With DFT-PBE, we obtain for Nb2MoRu9 [P4/mmm] (at p = 4 GPa) a volume of 14.4 Å³/atom. Calculations on Sn2FeNbO6 [P4/mmm] (at p = 1.5 GPa) with WC (remark: doubtful) yield a volume of 12.2 Å³/atom. In experiments on ZrH (P42/mmc), the volume is 13.01 Å³/atom (diffraction). Calculations on gamma-ZrH [P42/mmc] with PET-OMAD-S (machine-learned potential) yield a volume of 12.7 Å³/atom. Calculations on ordered In0.75Al0.25P0.5As0.5 [R3m] with DFT-PBE yield a volume of 26.4 Å³/atom. Experiment gives unstrained LaCoAl4 (Pmma) a volume of 18.40 Å³/atom (diffraction). With DFT-PBEsol, we obtain for LaCoAl4 [Pmma] (-2.4% [001] uniaxial strain) a volume of 17.5 Å³/atom. Calculations on W2C [Pbcn] (-0.8% [001] uniaxial strain) with PET-OMat-S (machine-learned potential) yield a volume of 12.6 Å³/atom. In the lab, Si (Fd-3m) shows a volume of 20.02 Å³/atom (298 K, diffraction). With DFT-PBE, we obtain for Si [Pm-3m] a volume of 16.2 Å³/atom. With DFT-PBEsol, we obtain for ordered MgIn0.5Al1.5O4 [Cm] a volume of 10.5 Å³/atom. Calculations on Ru3Ir2Co [C2/m] ((100) biaxial strain, ε = -1%) with DFT-PBEsol yield a volume of 12.9 Å³/atom. In experiments on VN (Fm-3m), the volume is 8.79 Å³/atom (diffraction). Calculations on VN [I4/mmm] with DFT-PBE yield a volume of 8.7 Å³/atom. Calculations on Sn7Si5 [P3m1] ((0001) biaxial strain, ε = -1%) with DFT-PBEsol yield a volume of 27.9 Å³/atom. Measurements on GeS (Pnma) find a volume of 20.48 Å³/atom (diffraction). With rev-vdW-DF2, we obtain for rock-salt GeS a volume of 19.8 Å³/atom. Calculations on ordered In0.75Ga0.25Se0.5S0.5 [P3m1] ((0001) biaxial strain, ε = -1.5%) with PET-MAD-S 1.6+D3(BJ) (machine-learned potential) yield a volume of 26.1 Å³/atom. Calculations on Pb4Sb2O [I4/mmm] with DFT-PBE yield a volume of 29.1 Å³/atom. Calculations on HfZr2VN4 [Pmm2] (+1.2% uniaxial strain along [010]) with PET-OMat-S (machine-learned potential) yield a volume of 11.4 Å³/atom. In experiments on ZnS (P63mc), the volume is 19.81 Å³/atom (diffraction). Calculations on wurtzite ZnS [P63mc] (initially wurtzite) with DFT-PBE yield a volume of 20.6 Å³/atom. With DFT-PBEsol, we obtain for ordered Sn0.75Ge0.25O2 [I-42m] ((001) biaxial strain, ε = -2.4%) a volume of 10.6 Å³/atom. Calculations on Al3AsSb2 [P3m1] with DFT (r2SCAN) yield a volume of 27.3 Å³/atom. With rSCAN, we obtain for ordered Hf0.6Zr0.4N [R-3m] a volume of 11.7 Å³/atom. With DFT (LDA), we obtain for Zr3Ti3Hg2 [R32] a volume of 18.5 Å³/atom. With DFT-PBE, we obtain for NaCl-type SnAs a volume of 24.4 Å³/atom. With DFT-PBEsol, we obtain for PdNiGe [Amm2] a volume of 13.3 Å³/atom. With DFT-PBE, we obtain for HfVSiGe [Pmm2] ((001) biaxial strain, ε = +1.2%) a volume of 16.6 Å³/atom. With PBE+U, we obtain for SrFe3Ti4O12 [Im-3] a volume of 10.9 Å³/atom. Calculations on TiW [Cmmm] ((010) biaxial strain, ε = -0.8%) with DFT-PBE yield a volume of 16.0 Å³/atom. Calculations on Sc7YN8 [Cmmm] with PET-OMAD-S (machine-learned potential) yield a volume of 11.6 Å³/atom. Calculations on ScMn6P4 [P-6m2] with DFT-PBE yield a volume of 12.2 Å³/atom. Calculations on KLaTi2O6 [Amm2] (-2% biaxial strain in the (001) plane) with PBEsol+U yield a volume of 11.7 Å³/atom. Calculations on NiAuIn2 [P2/m] with DFT-PBEsol yield a volume of 19.3 Å³/atom. Measurements on unstrained Sb2Te3 (R-3m) find a volume of 31.24 Å³/atom (diffraction). With PBE+D3(BJ), we obtain for Sb2Te3 [R-3m] ((0001) biaxial strain, ε = +1%) a volume of 31.7 Å³/atom. Calculations on CdSnO3 [R32] ((11-20) biaxial strain, ε = +3%) with DFT-PBE yield a volume of 13.7 Å³/atom. With CHGNet 0.3.0 (machine-learned potential), we obtain for CoNiSi4 [P4/mmm] ((001) biaxial strain, ε = +3%) a volume of 13.2 Å³/atom.